| Crystal | Space group | System | experimental value | Theory | Remark | Result |
|---|---|---|---|---|---|---|
| Mg2ZnO3 | Imm2 | - | - | r2SCAN | - | net magnetization 0.00 μB per atom |
| Nb1 S3 | P2_1/m | - | Nb1 S3 (distorted ZrSe3 type, P-1): density = 4.143 g/cm³ | r²SCAN+rVV10 | - | mass density 4.21 g/cm3; E_compound − E_competing phases 53 meV atom⁻¹; cohesion energy 4.92 eV/atom; total density of states (TDOS) at EF 0.33 per eV per atom |
| O4 V3 | Fd-3m | - | - | r2SCAN | the magnetic order is undecided | net magnetization 0.00 μB per atom |
| Ag5 N1 O1 P1 Sb1 | P1 | - | - | r²SCAN+rVV10 | - | formation energy per atom -0.39 eV/atom |
| MoO | P-3m1 | - | - | r2SCAN | - | net magnetization 0.00 μB per atom |
| GeMoO4 | P21/c | - | - | r2SCAN | - | mass density 6.41 g/cm3; E_compound − E_competing phases 55 meV atom⁻¹; cohesion energy 5.39 eV/atom |
| Cu2 Ni1 O8 V2 | C2/m | - | - | r²SCAN+U | - | formation energy per atom -1.70 eV/atom |
| O5 Y4 | P-3m1 | - | - | r2SCAN | - | mass density 5.30 g/cm3; E_compound − E_competing phases 55 meV atom⁻¹; cohesion energy 6.94 eV/atom; total density of states (TDOS) at EF 0.05 per eV per atom |
| Cr1 O4 Se1 Sn1 | P1 | - | - | r²SCAN+U+rVV10 | - | formation energy per atom -1.58 eV/atom |
| In2 Pb1 Se4 | Pnma | - | - | r²SCAN+rVV10 | - | net magnetization 0.00 μB per atom |
| Au2 O6 Ru1 | P-1 | - | - | r²SCAN+U | - | net magnetization 0.00 μB per atom |
| In6 Nb3 Si1 | P4bm | - | - | r2SCAN | - | formation energy per atom -0.10 eV/atom |
| Ba2 Hf1 N5 Re1 | Imma | - | - | PET-MAD, harmonic, on a structure that the potential relaxed and DFT didn't | - | MLIP-predicted lowest ω_opt(Γ) (< 0 if imaginary) 43 1/cm; ω_max(Γ) (MLIP, no LO-TO splitting) 947 1/cm; phonon ω_min over cell-doubling q (ML potential, < 0 if imaginary) -22 1/cm; MLIP minimum phonon frequency ω_min (negative if imaginary, otherwise 0) -22 1/cm; highest phonon wavenumber calculated with a machine-learning force field 948 1/cm |
| zinc-blende AlAs | F-43m | - | volume = 22.67 Å³/atom (diffraction) | r2SCAN | - | cell volume per atom 22.9 Å³ per atom |
| Al3 Mo1 O6 | R3 | - | - | r²SCAN+U | - | cell volume per atom 9.4 Å³ per atom |
| MnFe2 | Fd-3m | (111) surface | - | r2SCAN | - | surface formation energy 2.19 J m⁻² |
| C2 Co3 | P4/mbm | - | - | r2SCAN | - | mass density 7.78 g/cm3; E_compound − E_competing phases 489 meV atom⁻¹; cohesion energy 5.39 eV/atom; total density of states (TDOS) at EF 0.60 per eV per atom |
| Mg2 Se5 W1 | Pca2_1 | - | - | r²SCAN+rVV10 | - | mass density 5.52 g/cm3; E_compound − E_competing phases 101 meV atom⁻¹; cohesion energy 4.07 eV/atom |
| super-Cmcm InSb | - | - | - | derived from the RPA on formation and cohesion (on r²SCAN's orbitals) | - | compound formation energy per indium atom in the random phase approximation -0.07 eV |
| In1 Pd2 Pt2 | C2/c | (11-1) facet | - | r2SCAN | - | work function φ 4.79 eV |
| Cu1 Se4 Ta2 | P3m1 | spin-paired calculation | - | r²SCAN+rVV10 | - | formation energy per atom -0.76 eV/atom |
| Ge1 O2 | P4_12_12 | spin-paired calculation | Ge1 O2 (tetragonal, P42/mnm): density = 6.239 g/cm³ (298 K), cohesive energy = 4.9919 eV per atom (0 K) | r²SCAN+rVV10 | - | mass density 4.14 g/cm3; cohesion energy 5.03 eV/atom |
| F7 Mo1 Se1 | P3m1 | - | - | r²SCAN+U+rVV10 | - | calculated bandgap 1.88 eV |
| Hg2 Te5 Zn3 | C2 | - | - | r²SCAN+rVV10 | - | mass density 6.72 g/cm3; E_compound − E_competing phases 4 meV atom⁻¹; cohesion energy 2.29 eV/atom |